Simulation summary

Formula & Symmetry & Case & Functional & Remark & Result & experiment \\
\hline
2H-SnS$_2$ & - & - & optB88-vdW & - & formation energy from the elements -0.5 eV/atom & formation enthalpy -148 kJ/mol (CdI2 type) \\
(001) ZnSnO$_3$ surface & C2/m, No. 12 & 12.0 Å film & PBE & - & average distance from each atom to its closest neighbor 1.974 Å; height difference between the highest and lowest nuclei in the film 10.74 Å; shortest interatomic distance 1.896 Å & - \\
Janus SnSSe & P3m1, No. 156 & - & LDA & - & computed band gap 0.6 eV & SnSSe (alloy, P-3m1): band gap 1.59 eV (nanostructure, diffuse reflectance) \\
SnSi & Imm2 & - & PBEsol & - & modulus of rigidity (Hill average) 27.97 GPa; Young's modulus (Voigt–Reuss–Hill average) 71.00 GPa & - \\
(0001) beta-Si$_3$N$_4$ surface & - & 7.3 Å film & r2SCAN & - & IP 6.0 eV & - \\
zinc-blende GaP & F$\bar{4}$3m, No. 216 & arsenic replacing phosphorus, 1 in 16 & PBEsol & - & computed largest energy gap near the Fermi level 1.412 eV; computed energy gap between occupied and unoccupied states 1.412 eV & undoped GaP (zincblende, F-43m): band gap 2.3 eV (300 K) \\
Hf2SnSiO8 & P-1 & - & r2SCAN & doubtful: it includes the strain energy of another functional's geometry & Sn$_3$SiO$_8$–Hf$_3$SiO$_8$ mixing energy (R$\bar{3}$ endmembers as reference) -1.397 meV atom⁻¹ & - \\
MoCrSi2 & P21 & (001) surface, 14.1 Å film & r2SCAN & - & E$_{surf}$ 2.3 J/m^2 & - \\
zinc-blende AlN & - & - & r2SCAN+D3(BJ) & doubtful: it includes the strain energy of another functional's geometry & formation energy from the elements -1.7 eV/atom & AlN (P63mc): formation enthalpy -311.1 kJ/mol (high-temperature oxide melt drop solution calorimetry) \\
Al2NP & P3m1 & (11-20) surface, 12.2 Å film & r2SCAN+D4 & - & computed band gap 1.2 eV & - \\
DyAl2 & Fd-3m & - & r2SCAN & - & largest atomic spin magnetic moment 4.855 μB & ordered moment 9.5 μB (C15, for Dy, neutron diffraction) \\
CoFe & P2$_1$/m, No. 11 & - & r2SCAN & - & lattice parameter a 2.456 Å; b lattice parameter 4.005 Å; cell parameter along the c axis 4.698 Å & - \\
(010) SnGeSb$_2$Te$_5$ surface & Cm, No. 8 & 6.2 Å film & PBE & - & E$_{surf}$ 0.1 J/m^2 & - \\
(110) beta-HgS surface & - & 16.6 Å film & LAK & - & computed E$_g$ (direct) 0.679 eV & HgS (F-43m): optical gap 0.54 eV (film, absorption edge from transmission and reflection) \\
rhombohedral Bi$_2$Se$_3$ & - & 2D sheet, 3 layers & PBE+D3 & - & E$_{vac}$ − E$_{CBM}$ 5.1 eV & - \\
(010) ordered W$_{0.6}$Mo$_{0.4}$ surface & Fmmm, No. 69 & 6.7 Å film & RPBE & - & computed band gap 0.0 eV & - \\